Simulation summary

When NbTiSi2 (Pmmm) is calculated with DFT (LDA), the calculated density is 5.607 g cm⁻³, the average nearest-neighbor distance is 2.568 angstrom, the lattice constant a is 3.518 angstrom, the cell length b is 3.741 angstrom, the c-axis lattice parameter is 4.432 angstrom and the ⟨dNN⟩ (Nb site, 12-fold coordination) is 2.766 angstrom.
We ran DFT-r2SCAN on nickel disilicide (NiSi2) (Fm-3m) and found that its E_form is -0.3 eV atom⁻¹. In experiments on NiSi2 (Fm-3m), the formation enthalpy is -20.7 kcal/mol, or -0.299 eV/atom (CaF2 type).
We ran DFT-PBEsol on lanthanum disulphide (LaS2) (P4/nmm) (at the lattice parameters of ErS2) and found that its density of states N(E) averaged over approximately EF ± 0.2 eV is 0.166 states/eV per atom.
When lithium metaniobate (LiNbO3) (C2/m) (uniaxially strained by -0.8% along [010]) is calculated with HSE06@PBE, the theoretical smallest direct gap is 5.658 eV. As measured, unstrained LiNbO3 (R3c) has a smallest direct gap of 4.12 eV (optical absorption).
We ran r2SCAN+D3(BJ) on GaScO3 (Cm) and found that its theoretical smallest direct gap is 3.585 eV.
When BaTl2 (P63/mmc) (+1.5% biaxial strain in the (0001) plane) is calculated with DFT-PBEsol, the strain-induced change in total energy is 3.436 meV/atom and the average in-plane normal stress (+ tensile, − compressive) is 1.199 GPa.
We ran DFT (LDA) on Cu2ZnSnSe4 (I-42m) (+1.5% biaxial strain in the (100) plane) and found that its strain-induced change in total energy is 2.099 meV/atom and its average in-plane normal stress (+ tensile, − compressive) is 1.000 GPa.
We ran DFT-PBEsol on Hf2PbCaO6 (P4/mmm) (remark: doubtful) and found that its hole eff. mass (directional harmonic avg.) is 1.814 m0.